First-principles data

We ran GFN1-xTB (tight binding) on Ge3C in R3m, rhombohedral and found that its volume is 18.6 Å³ per atom.

We ran mTASK on GeSiS4 in I-4, tetragonal and found that its electron effective mass is 0.97 electron masses.

We ran r2SCAN on Ba2MgS2Br2 in I4/mmm and found that its static dielectric constant is 13.2.

When KSnAs in P3m1 is calculated with LDA (remark: without LO-TO splitting), the highest zone-center phonon is 217 cm⁻¹.

We ran r²SCAN+rVV10 on TiHf2S4Se2 in P-3m1 and found that its volume is 22.3 Å³ per atom.

When TaTiSi2 in Amm2, orthorhombic is calculated with PBEsol, the phonon-limited resistivity at 300 K is 25.3 μΩ cm.

When MgAg2Cu in I4/mmm (+2.4% biaxial strain in the (110) plane) is calculated with vdW-DF3-opt1 (remark: doubtful), the energy relative to the unstrained cell is 7.417 meV/atom.

We ran HSE06 on gamma′-Ni3Al (-0.8% biaxial strain in the (001) plane) and found that its density of states within about 0.2 eV of the Fermi level is 0.216 states/eV per atom, its spin polarisation near the Fermi level is 18.04 %, its largest spin moment on one atom is 0.525 μB, its energy relative to the unstrained cell is 0.905 meV/atom and its mean in-plane stress, positive in tension is -1.729 GPa. Experimentally, unstrained Ni3Al (cubic Cu3Au type (L1_2), Pm-3m) has an ordered moment of 0.075 μB (for Ni, magnetisation).

We ran PET-OMat-S (machine-learned potential) on Ti2TaMoSi4 in Pmm2, orthorhombic and found that its formation energy is -0.37 eV per atom.

We ran HSE06 on KNaLi2Se2 in P4mm, tetragonal (on the lattice of KNaLi2S2) and found that its mean distance to the nearest neighbour is 2.700 Å and its mean distance from the Se site to its 4 nearest neighbours is 2.524 Å.

When VSiC2 in R3m, rhombohedral is calculated with PET-MAD-S 1.6 (machine-learned potential) (remark: without LO-TO splitting), the highest zone-center phonon is 771 cm⁻¹.

We ran MGGAC on Sc2GeSnO6 in R3, rhombohedral and found that its calculated smallest direct gap is 2.690 eV.

When K3Al2GaSb3H3 in Cm, monoclinic is calculated with r2SCAN (remark: doubtful), the hole mass (harmonic mean over directions) is 0.253 m_e.

When chalcopyrite CuBS2 (+2% biaxial strain in the (110) plane) is calculated with GW (G0W0 from HSE06), the calculated band gap is 2.89 eV. Measurements on unstrained CuBS2 (I-42d) find a band gap of 3.61 eV (powder, UV-Vis diffuse reflectance).

When Nb11Ni in Immm, orthorhombic is calculated with r²SCAN+rVV10, the density of states within about 0.4 eV of the Fermi level is 1.042 states/eV per atom.

We ran PET-OMat-S+D3(BJ) (machine-learned potential) on Na2PtI6 in R-3, rhombohedral (-1.5% uniaxial strain along [11-20]) and found that its volume is 33.2 Å³ per atom.

We ran HSE06 on BaTaRuAs2 in I-4m2, tetragonal and found that its calculated band gap is 0.00 eV.

We ran PET-OMat-S (machine-learned potential) on Ca4PI5 in C2/m and found that its shear modulus (Hill average) is 11.74 GPa, its Young's modulus (Hill average) is 28.73 GPa, its Poisson's ratio (Hill average) is 0.223, its longitudinal speed of sound in a polycrystal is 2.973 km/s, its transverse speed of sound in a polycrystal is 1.775 km/s and its elastic Debye temperature is 175.8 K.

We ran r2SCAN on SnSi7 in P-4m2, tetragonal (+1.2% biaxial strain in the (001) plane) and found that its lowest optical phonon at the zone centre (negative if imaginary) is 84.79 cm⁻¹, its mean lattice thermal conductivity at 300 K is 48.05 W/(m K), its lattice thermal conductivity across the c axis at 300 K is 58.28 W/(m K), its lattice thermal conductivity along the c axis at 300 K is 27.58 W/(m K) and its mean lattice thermal conductivity at 300 K with a single isotope of each element is 52.41 W/(m K).

We ran PBEsol on Ca3SSe2 in Immm, orthorhombic and found that its transverse speed of sound in a polycrystal is 3.232 km/s and its elastic Debye temperature is 367.5 K.

We ran r²SCAN+D4 on BeZnCd2S4 in P-42m and found that its volume is 20.5 Å³ per atom.

When Sr2NiO3 in Immm, orthorhombic is calculated with r2SCAN, the largest spin moment on one atom is 0.000 μB.

We ran PBEsol on BeO in F-43m, cubic (+3% biaxial strain in the (001) plane, other dimensions held) and found that its static dielectric constant is 7.7. In experiments on unstrained BeO (wurtzite, P63mc), the static permittivity is 6.5 (293 K, at 1 MHz).

When RbGaH4 in F-43m, cubic (-0.5% biaxial strain in the (111) plane) is calculated with HSE06+BSE, the binding energy of the lowest direct exciton is 1.291 eV, the energy of the lowest bright exciton is 5.090 eV and the refractive index at 589 nm with excitons is 1.845.